Calculated properties

1. Pt2IrIn (P4/mmm): DFT-PBE ΔEf -0.11 eV per atom
2. cubic Co4MoW (F-43m, No. 216): MACE-MPA-0 (machine-learned potential) V/N 12.0 Å3/atom
3. trigonal GeSi2 (P-3m1, No. 164): PET-OMAD-S (machine-learned potential) K0 80 GPa
4. GePb2S4Sn, ultrathin sheet: DFT-PBE theoretical bandgap energy 0.92 eV
5. tetragonal Cl10CoCs6Zn (I-42m, No. 121), uniaxially strained by -2.4% along [110], zero transverse strain: DFT-PBEsol average nearest-neighbour interatomic distance 2.751 angstrom, shortest Cl–neighbor distance in the first coordination shell 2.216 angstrom, longest Cl bond length in the first coordination shell 3.572 angstrom
6. B2 AlRu, biaxially strained by +1% in the (111) plane, cell otherwise fixed: DFT-PBE density of states N(E) averaged over approximately EF ± 0.2 eV 0.814 states/eV per atom, Fermi velocity averaged over the Fermi surface 5.436 10⁵ m/s, strain energy per atom 4.216 meV/atom, avg. in-plane stress (+ = tension) 4.613 GPa
7. VNbO4 (I-4m2), spins alternating (001) planes: HSEsol magnetization M 0.00 Bohr magnetons per atom
8. monoclinic NaO17V11 (Cm, No. 8): PBE+U highest spin magnetic moment among all atomic sites 1.910 μB
9. cubic MgSe8Y4Zn (F-43m, No. 216), under an applied pressure of 0.5 GPa: HSE06@PBE theoretical bandgap energy 1.58 eV
10. wurtzite AsGa: DFT-PBEsol longitudinal wave velocity of the polycrystalline aggregate 4.901 km/s, polycrystalline transverse sound velocity 2.803 km/s, Debye temperature ΘD from the average sound velocity 325.9 K; vs observed: AsGa (F-43m): longitudinal speed of sound = 5.24 km/s, transverse speed of sound = 3.35 km/s (300 K), Debye temperature = 360 K (effective value at 300 K)
11. orthorhombic AgCl2Li (Pmn2_1, No. 31): DFT-PBEsol orientationally averaged effective hole mass (harmonic average) 1.843 m_0
12. MgO (Fm-3m), +1.2% biaxial strain in the (001) plane: DFT-PBE (remark: without LO-TO splitting) ω_max(Γ) 401 cm^-1; vs observed: unstrained MgO (rocksalt, Fm-3m): highest zone-centre phonon = 396.5 cm⁻¹ (single crystal, 295 K, infrared reflectance)
13. tetragonal MgNbO6Ta (P-42_1m, No. 113), uniaxial [001] strain of -1.6%: HSE06@PBE theoretical Eg^dir 4.369 eV
14. YCo4C4 (P42/nmc): DFT-PBE highest spin magnetic moment among all atomic sites 0.000 μB
15. BaO2 (Pnma): DFT (r2SCAN) ΔEf -2.12 eV per atom; vs observed: BaO2 (tetragonal, I4/mmm): formation enthalpy = -630 kJ/mol (298 K)
16. hexagonal Al2CoZr6 (P-62m, No. 189), uniaxial [11-20] strain of +1.5%: DFT-PBEsol length of lattice vector a 7.854 angstrom, c 3.273 angstrom, calculated density 6.211 g cm⁻³, average nearest-neighbour interatomic distance 2.753 angstrom, shortest Zr–neighbor distance in the first coordination shell 2.559 angstrom, longest Zr bond length in the first coordination shell 3.273 angstrom; vs observed: unstrained Al2CoZr6 (β1-K2UF6 type, P-62m): a = 7.93, c = 3.31 Å (X-ray powder diffraction), density = 6.08 g/cm³ (X-ray density, X-ray powder diffraction)
17. monoclinic Cd3Se4Zn (P2_1, No. 4), uniaxial [001] strain of +1.5%: DFT-PBEsol effective mass of electrons 0.06 m_0
18. GePN3 (Amm2), on the lattice of SnPN3: DFT-PBE theoretical bandgap energy 0.25 eV
19. tetragonal AlCa2O6Ta (P4/mmm, No. 123): r2SCAN+D3(BJ) (remark: without LO-TO splitting) ω_max(Γ) 839 cm^-1
20. monoclinic In6Se7 (P2_1/m, No. 11), uniaxially strained by +1.6% along [010], zero transverse strain: PET-OMat-S (machine-learned potential) strain energy per atom 1.347 meV/atom, axial stress under uniaxial loading (tensile positive) 0.976 GPa
21. IrPt2NiSi4 (Pm): DFT (r2SCAN) density of states N(E) averaged over approximately EF ± 0.2 eV 0.226 states/eV per atom
22. hexagonal Ge3N8Sn3 (P-6, No. 174), biaxially strained by +1% in the (0001) plane: PET-MAD-S 1.6 (machine-learned potential) V/N 14.6 Å3/atom
23. L12 AlFe3 (Pm-3m, No. 221), ferromagnetic (111) planes stacked antiferromagnetically: DFT (LDA) density of states N(E) averaged over approximately EF ± 0.4 eV 1.200 states/eV per atom, highest spin magnetic moment among all atomic sites 1.803 μB; vs observed: AlFe3 (ordered bcc, Fm-3m): ordered moment = 2.14 μB (for Fe, Fe site with eight Fe neighbours)
24. monoclinic Ge2NiPd (P2_1/m, No. 11), biaxially strained by +3% in the (001) plane: DFT-PBE density of states N(E) averaged over approximately EF ± 0.2 eV 0.297 states/eV per atom